With r2SCAN meta-GGA, we obtain for Sc2InN [Cmcm] a R at λ = 450 nm of 44 %, a R at λ = 550 nm of 43 %, a R at λ = 633 nm of 45 % and a R at λ = 650 nm of 46 %.
Calculations on Y6P2TeS3 [C2/m] with r2SCAN meta-GGA yield a colour parameter L* of 48, a color coordinate a* of 27, a CIELAB b* of 0.00 and a CIELAB chroma C* of 27.
Calculations on Na(NH3)I [P2_1/m] with HSE06 hybrid DFT yield a calculated minimum vertical gap between the valence and conduction bands of 4.61 eV, a calculated Eg^SOC of 4.40 eV and a calculated lowest direct bandgap including spin-orbit interaction of 4.40 eV.
With HSE06 hybrid DFT, we obtain for Y6TaO12 [R-3] a calculated Eg of 1.70 eV.
Calculations on K3LiMo2O8 [P-3m1] with r2SCAN+SOC yield a valence-band spin splitting Δv of 0.00 meV, a VB spin-splitting coefficient α of 0.00 eV Å, a spin-orbit-induced spin splitting in the conduction band of 0.00 meV and a k-linear conduction-band spin-splitting coefficient of 0.00 eV Å.
Calculations on Th6PSe3S2 [C2/m] with r2SCAN+rVV10 yield a PDOS(EF) of thorium 6d orbitals per eV per atom of Th of 0.64, a PDOS(EF) of thorium 5f orbitals per eV per atom of Th of 0.42, a PDOS(EF) of phosphorus 3p orbitals per eV per atom of P of 0.057, a PDOS(EF) of selenium 4p orbitals per eV per atom of Se of 0.037 and a PDOS(EF) of sulfur 3p orbitals per eV per atom of S of 0.040.
Calculations on Ge3Te2Se [C2/m] with r2SCAN+rVV10 yield a rate of change of the band gap with pressure of -75.0 meV/GPa, a calculated band gap volume deformation potential of 4.36 eV, a calculated direct-gap volume deformation potential aV of 4.34 eV and a bulk modulus −V(∂P/∂V) of 58.1 GPa.
Calculations on Li3Cr2PuS6 [C2/m] with HSE06 hybrid DFT yield a calculated minimum vertical gap between the valence and conduction bands of 1.88 eV.
Calculations on TiTa2Se4S2 [P3m1] with HSE06 hybrid DFT yield a magnitude of the largest Ta magnetic moment within atomic spheres of 0.46 μ_B.
With r2SCAN meta-GGA, we obtain for Ta2NbRu [Fm-3m] an average volume per atom of 16.6 Å³ per atom.
With r2SCAN meta-GGA, we obtain for lutetium tungstate [C2/c] a valence-band separation Ev1 − Ev2 of 0.00 eV.
Calculations on CaBiVO5 [P2_1/c] with r2SCAN shifted to the HSE06 gap yield a RI at 589 nm (almost normal to the bc plane) of 2.02, a refractive index at 589 nm at 6° to the c axis of 2.07 and an index of refraction along b at a wavelength of 589 nm of 2.09.
With r2SCAN meta-GGA, we obtain for Ti2TaSi2 [P4/mbm] an average volume per atom of 15.2 Å³ per atom.
Calculations on BaPt2In2 [C2/c] with r2SCAN meta-GGA yield an interband ε2 at 3 eV of 9.0 and an interband ε2 at 5 eV of 4.3.
Calculations on CeAg3Br7 [Cm] with r2SCAN+rVV10 yield a distance to the convex hull of 79 meV per atom, a cohesive energy of 3.17 eV per atom and a density of 4.87 g/cm3.
Calculations on Sc3Cu4Zn2 [C2/m] with r2SCAN meta-GGA yield an average volume per atom of 15.9 Å³ per atom.
Calculations on C16H6CuN8 [P-1] with r2SCAN+rVV10 yield a R at λ = 450 nm of 9 %, a R at λ = 550 nm of 10 %, a R at λ = 633 nm of 11 % and a R at λ = 650 nm of 11 %.
Calculations on Ce2Ru2Al [Cmce] with r2SCAN meta-GGA yield a Bader volume averaged over Ce sites of 20.8 Å³, a Bader volume averaged over Ru sites of 24.5 Å³ and a Bader volume averaged over Al sites of 11.9 Å³.
With r2SCAN meta-GGA, we obtain for Co3Al9Si [P6_3/mmc] a N(EF) of 0.24 per eV per atom.
Calculations on Y2NiIr [Fm-3m] with r2SCAN meta-GGA yield a calculated Eg of 0.00 eV.
With r2SCAN+rVV10, we obtain for Ba2HfTe4 [P21/m] a shear modulus μ of 8.0 GPa, a Young's modulus E of 21.7 GPa, a Poisson's ratio of 0.36, a density of 5.77 g/cm3, a bulk modulus −V(∂P/∂V) of 24.2 GPa and a universal elastic anisotropy (AU) of 11.
With r2SCAN meta-GGA, we obtain for Rh4PdIn5 [P4/mmm] an average volume per atom of 16.6 Å³ per atom.
Calculations on PbRuF5 [C2/c] with HSE06 hybrid DFT yield a calculated minimum vertical gap between the valence and conduction bands of 2.68 eV.
With r2SCAN meta-GGA, we obtain for Ca2CuAu3Ge4 [P-4m2] a formation energy from the elements of -0.43 eV per atom.
Calculations on AlSbTe3 [P2_1/m] with r2SCAN+rVV10 yield a number of 5p electrons per tellurium atom in filled states of 4.3 and a tellurium 5p band centre (filled states only, valence band top at zero) of -2.70 eV.
Calculations on C12H8MnN2Se3Sn [P-1] with r2SCAN+rVV10 shifted to the HSE06 gap yield a long-wavelength index of refraction of 2.05, an ε∞ of 4.22, a n(589 nm) of 2.19, a double refraction at long wavelengths of 0.350, a birefringence (λ = 589 nm) of 0.439 and an optical absorption edge at 1 μm⁻¹ (direct transitions only) of 2.34 eV.
Calculations on Co3Mn3Ti2O16 [Cm] with r2SCAN+U yield a number of 3d electrons per cobalt atom in filled states of 6.9, a cobalt 3d band centre (filled states only, valence band top at zero) of -3.35 eV, a number of 3d electrons per manganese atom in filled states of 4.8, a manganese 3d band centre (filled states only, valence band top at zero) of -3.71 eV, a number of 3d electrons per titanium atom in filled states of 1.8 and a titanium 3d band centre (filled states only, valence band top at zero) of -3.29 eV.
As measured, BaIn2O4 (monoclinic, P21/c) has a band gap of 2.8 eV (powder, diffuse reflectance). With HSE06 hybrid DFT, we obtain for BaIn2O4 [Fd-3m] a calculated minimum vertical gap between the valence and conduction bands of 3.24 eV and a calculated Eg^SOC of 3.04 eV.
Calculations on Ti5NbC4 [C2/m] with r2SCAN meta-GGA yield a N(EF) of 0.58 per eV per atom.
With r2SCAN meta-GGA, we obtain for LaNi2Al [Pmmn] a number of 5d electrons per lanthanum atom in filled states of 2.2, an EF-referenced center of mass of the occupied La 5d partial DOS of -2.49 eV, a number of 4f electrons per lanthanum atom in filled states of 0.2, an EF-referenced center of mass of the occupied La 4f partial DOS of -1.81 eV, a number of 3d electrons per nickel atom in filled states of 8.9 and an EF-referenced center of mass of the occupied Ni 3d partial DOS of -2.01 eV.
With r2SCAN+rVV10, we obtain for C5H4O3 [P2_12_12_1] an average partial charge on carbon by Bader partitioning of 0.63 e, an average partial charge on hydrogen by Bader partitioning of 0.11 e and an average partial charge on oxygen by Bader partitioning of -1.19 e.
In experiments on La(OH)3 (P63/m), the density is 4.45 g/cm³ (hexagonal). With r2SCAN meta-GGA, we obtain for hexagonal lanthanum hydroxide [P6_3/m] a distance to the convex hull of 0.0 meV per atom, a cohesive energy of 4.87 eV per atom and a density of 4.42 g/cm3.